At the DFT (PBE) level, tetragonal RbNaO (space group P4/nmm, No. 129) shows an E_f of -1.04 eV/atom.
At the DFT (r2SCAN) level, LaNi2Ge2 (space group P4/nmm) shows an E_f of -0.70 eV/atom.
According to DFT (r2SCAN), monoclinic K2Ba(O2)2 (space group C2/m, No. 12) has an E_f of -1.55 eV/atom.
At the DFT (r2SCAN) level, trigonal CaPd2H2 (space group P-3m1, No. 164) shows an E_f of -0.26 eV/atom.
According to DFT (PBEsol), tetragonal ScRh3B (space group P4/m, No. 83) has an E_f of -0.74 eV/atom.
At the r2SCAN+rVV10 level, LiBF4 (space group P4/n) shows an E_f of -3.14 eV/atom. When LiBF4 (P3121) is measured, the formation enthalpy is -1838.4 kJ/mol (298 K).
At the DFT (PBEsol) level, monoclinic HgThF6 (space group P21/m, No. 11) shows an E_f of -3.09 eV/atom.
At the r2SCAN+rVV10 level, orthorhombic RbNaHgCl4 (space group Ama2, No. 40) shows an E_f of -1.60 eV/atom.
At the DFT (r2SCAN) level, orthorhombic CaBe2O3 (space group Aea2, No. 41) shows an E_f of -2.98 eV/atom.
At the DFT (r2SCAN) level, monoclinic LiAuF4 (space group P21/c, No. 14) shows an E_f of -1.91 eV/atom.
According to DFT (r2SCAN), Li13Cu2N5 (space group P6/mmm) has an E_f of -0.43 eV/atom.
According to DFT (r2SCAN), rhombohedral Ra3Sm4O9 (space group R32, No. 155) has an E_f of -3.29 eV/atom.
According to DFT (r2SCAN), TiFeOsGe (space group F-43m) has an E_f of -0.34 eV/atom.
At the DFT (r2SCAN) level, MgBe(SO4)2 (space group C2) shows an E_f of -2.01 eV/atom.
According to HSEsol, rhombohedral TlYS2 (space group R-3m, No. 166) has an E_f of -1.66 eV/atom.
At the DFT (r2SCAN) level, triclinic Na4NH2(NH2) (space group P1, No. 1) shows an E_f of -0.27 eV/atom.
At the DFT (PBE) level, tetragonal Ta2B (space group I4/m, No. 87) (spin polarisation off) shows an E_f of -0.54 eV/atom.
At the r2SCAN+rVV10 level, cubic CsNa2P (space group Fm-3m, No. 225) shows an E_f of -0.32 eV/atom.
According to r2SCAN0, Cs2SrCl4 (space group I4/mmm) has an E_f of -2.55 eV/atom.
At the DFT (r2SCAN) level, SrCrTeO6 (space group P312) shows an E_f of -2.06 eV/atom.
At the r2SCAN+U level, trigonal V3(P2O7)F2 (space group P-3m1, No. 164) shows an E_f of -2.51 eV/atom.
At the r2SCAN+rVV10 level, Hf3Zr2BeSb3 (space group P63/mcm) shows an E_f of -0.68 eV/atom.
At the DFT (PBEsol) level, hexagonal TiRh6B3 (space group P63mc, No. 186) shows an E_f of -0.49 eV/atom.
At the DFT (PBE) level, orthorhombic CaB2O4 (space group Ama2, No. 40) shows an E_f of -2.67 eV/atom. When CaB2O4 (Pbcn) is measured, the formation enthalpy is -2077 kJ/mol (298 K).
At the DFT (r2SCAN) level, orthorhombic VPtSi (space group Pnma, No. 62) shows an E_f of -0.79 eV/atom.
At the r2SCAN+U+rVV10 level, inverse spinel CoGa2O4 (space group Imma, No. 74) shows an E_f of -1.93 eV/atom.
At the DFT (r2SCAN) level, monoclinic Be3B2O6 (space group C2, No. 5) shows an E_f of -2.73 eV/atom. As measured, Be3B2O6 (phase not stated) has a formation enthalpy of -3105 kJ/mol (298 K).
At the DFT (PBE) level, tetragonal ordered Ta0.5Nb0.5Bi (space group P4mm, No. 99) shows an E_f of 0.06 eV/atom.
At the r2SCANh level, zinc-blende GaN shows an E_f of -0.67 eV/atom. In the lab, GaN (P63mc) shows a formation enthalpy of -130 kJ/mol (a quantity whose measured values have been debated).
At the DFT (r2SCAN) level, Mn3PdRh2Te3 (space group Imm2) shows an E_f of -0.46 eV/atom.
According to DFT (r2SCAN), rhombohedral LiBO2 (space group R3, No. 146) has an E_f of -2.48 eV/atom. Measurements on LiBO2 (P21/c) find a formation enthalpy of -1032.2 kJ/mol (298.15 K).
At the DFT (r2SCAN) level, monoclinic ordered Ba0.5Sr0.5Be2P2 (space group C2/m, No. 12) shows an E_f of -0.85 eV/atom.